Q: What does HSE06@PBE give for a (11-20) slab of GaAlP2 (slab thickness ca. 8 Å, Miller indices {110} referred to the underlying cubic lattice)?
A: The computed direct band gap is 2.426 eV.

Q: What does GGA-PBE give for the (010) surface of TaNbO5 (P21/m) (5.7 Å film)?
A: The computed direct band gap is 2.597 eV.

Q: What does GGA-PBEsol give for a (10-10) slab of ZnO (about 11 Å thick, with cadmium in place of the outermost zinc)?
A: The computed direct band gap is 0.387 eV.

Task: estimate the r²SCAN result for a (11-20)-oriented wurtzite MgTe surface (9.2 Å thick film).
Answer: computed direct band gap 3.346 eV
In the lab, bulk MgTe (β, wurtzite, P63mc) shows a band gap of 3.49 eV (direct).

Task: estimate the rSCAN result for a (1 1 0)-oriented thortveitite-type In2Si2O7 surface (15.7 Å thick film).
Answer: computed direct band gap 2.900 eV

Q: What does PBE0@PBE give for a (1 0 0)-oriented MgSb2O6 surface (#136) (4.7 Å thick film)?
A: The computed direct band gap is 4.222 eV.
When bulk MgSb2O6 (P42/mnm) is measured, the optical gap is 4.05 eV (the middle of three measurements from 3.86 to 4.3 eV, at an unstated temperature).

Q: What does r2SCAN+D3(BJ) give for Ga3PAs2 (#186)?
A: The computed direct band gap is 1.211 eV.

Task: estimate the GGA-PBEsol result for Sr2GaTaO6 (#87).
Answer: computed direct band gap 4.162 eV

Task: estimate the rSCAN result for a sheet of PbI2 (Cmce) (2 layers).
Answer: computed direct band gap 2.867 eV
When PbI2 (R-3m) is measured, the band gap is 2.98 eV (film, 1 layer, scanning tunnelling spectroscopy).

Task: estimate the GGA-PBEsol result for a (0 1 0)-oriented FeNiB2 surface (#11) (7.5 Å thick film) (remark: doubtful: the gap is so narrow that the bands may be crossed or inverted).
Answer: computed direct band gap 0.182 eV

Task: estimate the PBE0@PBE result for a (0 0 1)-oriented HfZrO4 surface (#14) (10.8 Å thick film).
Answer: computed direct band gap 6.084 eV

Task: estimate the HSE06@PBE result for a (0 1 0)-oriented Al4P2AsSb surface (#8) (4.1 Å thick film).
Answer: computed direct band gap 2.762 eV

Q: What does GGA-PBEsol give for a (1 0 0)-oriented tetragonal ZrO2 surface (5.4 Å thick film)?
A: The computed direct band gap is 2.711 eV.
In the lab, ZrO2 (tetragonal, P42/nmc) shows a smallest direct gap of 5.87 eV (film, nanostructure, 5 nm layers in Al2O3 nanolaminate, Al2O3 absorption subtracted, optical transmission and reflection).

Q: What does GGA-PBE give for InAlP2 (R3m)?
A: The computed direct band gap is 1.577 eV.
Experiment gives In0.5Al0.5P (zincblende random alloy, F-43m) a smallest direct gap of 2.6 eV (film, low-temperature optical absorption).

Task: estimate the PBE+D3(BJ) result for a 2D form of ZnTiO2Cl2 (#25) (layer number N = 1).
Answer: computed direct band gap 2.169 eV

Q: What does GGA-PBEsol give for the (110) surface of InN (F-43m) (7.1 Å film)?
A: The computed direct band gap is 0.653 eV.
When bulk InN (zincblende, F-43m) is measured, the band gap is 0.61 eV (direct).